Calculated properties

HfZrNi2Al2 (space group P-62m) by WC => DOS near EF (about ±0.4 eV) 0.516 states/eV per atom
MnS₂ (space group No. 62) by LAK => DOS near EF (about ±0.4 eV) 0.205 states/eV per atom, maximum site-projected spin moment 2.803 μ_B [observed: MnS2 (pyrite, Pa-3): ordered moment 5 μB (for Mn)]
Ni₂O₄Zn (space group No. 227) by DFT (LDA) => DOS near EF (about ±0.4 eV) 0.549 states/eV per atom, spin polarization near the Fermi level 78.18 %, maximum site-projected spin moment 0.723 μ_B, E − E(I41/a) 0.000 meV per atom
Fe₂MnNi₉ (space group No. 65), -1.5% biaxial strain in the (100) plane by DFT (PBE) => DOS near EF (about ±0.4 eV) 0.794 states/eV per atom, spin polarization near the Fermi level -32.48 %, maximum site-projected spin moment 3.141 μ_B
Mo₃Se₃Te₅W (space group No. 6), -1.5% biaxial strain in the (001) plane by DFT (PBE) => DOS near EF (about ±0.4 eV) 0.304 states/eV per atom
AsFeO₄ (space group No. 63) by DFT (PBE) (remark: doubtful: the average over energy may be far from the value at the Fermi level itself, and can even change the other way) => DOS near EF (about ±0.4 eV) 0.249 states/eV per atom, spin polarization near the Fermi level -7.13 %
Si₃Ta₂Zr₃ (space group No. 193) by DFT (PBEsol) => DOS near EF (about ±0.4 eV) 0.552 states/eV per atom
Ge₂NiPt₇Si₆ (space group No. 6), +1.6% uniaxial strain along [100] by PW91 => DOS near EF (about ±0.4 eV) 0.268 states/eV per atom
As₂Zr (space group No. 62), +2.25% shear strain between [100] and [010] by DFT (r2SCAN) => DOS near EF (about ±0.4 eV) 0.163 states/eV per atom, total energy per atom referenced to zero strain 3.211 meV per atom, shear stress 2.354 GPa
FePt (space group No. 166), spins alternating (0001) planes by DFT (PBE) => DOS near EF (about ±0.4 eV) 0.968 states/eV per atom, maximum site-projected spin moment 2.949 μ_B [observed: FePt (P4/mmm): ordered moment 2.8 μB (for Fe)]
InNbTe4 (space group Imma), on the lattice of BiNbTe4 by DFT (PBEsol) => DOS near EF (about ±0.4 eV) 0.606 states/eV per atom
Ba₃Te₇Zr₂ (space group No. 139) by r²SCAN+D3(BJ)-ATM => DOS near EF (about ±0.4 eV) 0.138 states/eV per atom
VCo2NiSi2 (space group Pmn21), at 4 GPa by DFT (PBEsol) => DOS near EF (about ±0.4 eV) 0.969 states/eV per atom
Sr3Ru2O7 (space group I4/mmm) by DFT (PBEsol) => DOS near EF (about ±0.4 eV) 0.473 states/eV per atom, spin polarization near the Fermi level -14.22 %
Mg₄O₈SiW (space group No. 156) by DFT (PBEsol) => DOS near EF (about ±0.4 eV) 0.427 states/eV per atom
Al₂Co (space group No. 164), no spin by DFT (PBEsol) => DOS near EF (about ±0.4 eV) 0.662 states/eV per atom
MoNb₂Se₈W (space group No. 44), +3% biaxial strain in the (010) plane by GFN1-xTB (tight binding) => DOS near EF (about ±0.4 eV) 0.539 states/eV per atom, total energy per atom referenced to zero strain 14.74 meV per atom, average in-plane stress (tensile positive) 3.981 GPa
Mo₂ReS₈Ta (space group No. 10) by r²SCAN+D3(BJ) => DOS near EF (about ±0.4 eV) 0.561 states/eV per atom
S₈Ti₅Tl (space group No. 12), -2.4% biaxial strain in the (001) plane by optB88-vdW => DOS near EF (about ±0.4 eV) 0.592 states/eV per atom
Pt10Zn3Sn3 (space group Amm2), -1.2% biaxial strain in the (100) plane by rev-vdW-DF2 (remark: doubtful: the average over energy may be far from the value at the Fermi level itself, and can even change the other way) => DOS near EF (about ±0.4 eV) 0.310 states/eV per atom
GeNbO₄ (space group No. 13) by DFT (PBEsol) => DOS near EF (about ±0.4 eV) 0.273 states/eV per atom
S₄SnV (space group No. 10) by DFT (LDA) (remark: not the ground state) => DOS near EF (about ±0.4 eV) 0.552 states/eV per atom, maximum site-projected spin moment 0.575 μ_B
trirutile CoO₆Sb₂ by DFT (PBEsol) => DOS near EF (about ±0.4 eV) 0.259 states/eV per atom, spin polarization near the Fermi level -85.50 %, maximum site-projected spin moment 2.584 μ_B [observed: ordered moment 3.3 μB (powder, for Co, neutron diffraction)]
O₂V (space group No. 26) by DFT (LDA) (remark: not the ground state; doubtful: the cell's symmetry or starting geometry may have kept it from a lower structure) => DOS near EF (about ±0.4 eV) 0.888 states/eV per atom, maximum site-projected spin moment 0.578 μ_B